Volume: theory against experiment

Cs2LiAl3F12 (R-3m): calculated: r2SCAN0 13.4 Å³/atom; r²SCAN 13.64 Å³/atom; PBE 14.42 Å³/atom | expt.: 13.71 Å³/atom (diffraction)
C20H22O6 (C2): calculated: r2SCAN+rVV10 8.35 Å³/atom | expt.: 8.90 Å³/atom (293 K, diffraction)
C7H7BrN2S (P-1): calculated: HSE06+D3 11.99 Å³/atom; r2SCAN+D3(BJ) 11.62 Å³/atom; optPBE-vdW 12.13 Å³/atom; rVV10 11.6 Å³/atom; PET-OMat-S+D3(BJ) (machine-learned potential) 11.53 Å³/atom; r2SCAN+rVV10 11.51 Å³/atom | expt.: 11.90 Å³/atom (100 K, diffraction)
Pb(C3H2O2N3)Br·H2O (Pna21): calculated: r2SCAN+rVV10 12.21 Å³/atom; HSE06 13.29 Å³/atom | expt.: 12.76 Å³/atom (298 K, diffraction)
C6H10Ag2I2N2S2 (P-1): calculated: r2SCAN+rVV10 13.26 Å³/atom | expt.: 13.98 Å³/atom (293 K, diffraction)
bcc Rb: calculated: PBE+D3 85.6 Å³/atom; PBEsol 86.18 Å³/atom; PBE0 94.27 Å³/atom; PBE+D3(BJ) 85.65 Å³/atom; BEEF-vdW 93.85 Å³/atom; LDA 77.49 Å³/atom; SevenNet-0 (machine-learned potential) 102.1 Å³/atom; HSE06 93.95 Å³/atom | expt.: 88.70 Å³/atom (90 K, diffraction); 88.23 Å³/atom (77 K, diffraction)
C2H3N (Cmc21): calculated: r2SCAN+rVV10 9.38 Å³/atom | expt.: 10.74 Å³/atom (206 K, diffraction)
HoIrGe2 (Immm): calculated: r²SCAN 18.71 Å³/atom | expt.: 18.65 Å³/atom (diffraction)